perovskite CaCrO3 was studied in DFT-r2SCAN, where its mass density equals 4.45 g/cm³ and its energy of cohesion equals 5.50 eV atom⁻¹.
KLuS2 [R-3m] was studied in DFT-HSE06, where its theoretical band-gap energy equals 3.34 eV. As measured, it has an optical gap of 4.03 eV (at room temperature, by photoluminescence excitation, on Eu-doped single-crystalline platelets).
RuSe2 [P21/m] was studied in DFT-HSE06, where its theoretical minimum direct energy gap equals 1.04 eV.
BaCoTeO6 [P6322] was studied in r²SCAN+U, where its net magnetization equals 0.00 μB/atom.
Pa3UN6 [P3m1] was studied in DFT-PBE, where its volume equals 14.3 Å3/atom.
CeSmRh4In2 [R-3m] was studied in DFT-PBE, where its mass density equals 10.11 g/cm³, its decomposition energy ΔE_d (compound minus competing phases) equals -1 meV atom⁻¹ and its DOS at the Fermi level equals 1.28 per eV per atom.
Within DFT-r2SCAN, Be2B2O5 [P21] is found to have a net magnetization of 0.00 μB/atom.
Within r²SCAN+U+rVV10, NiMn2Cl6 [P2/m] is found to have a heat of formation of -1.41 eV atom⁻¹.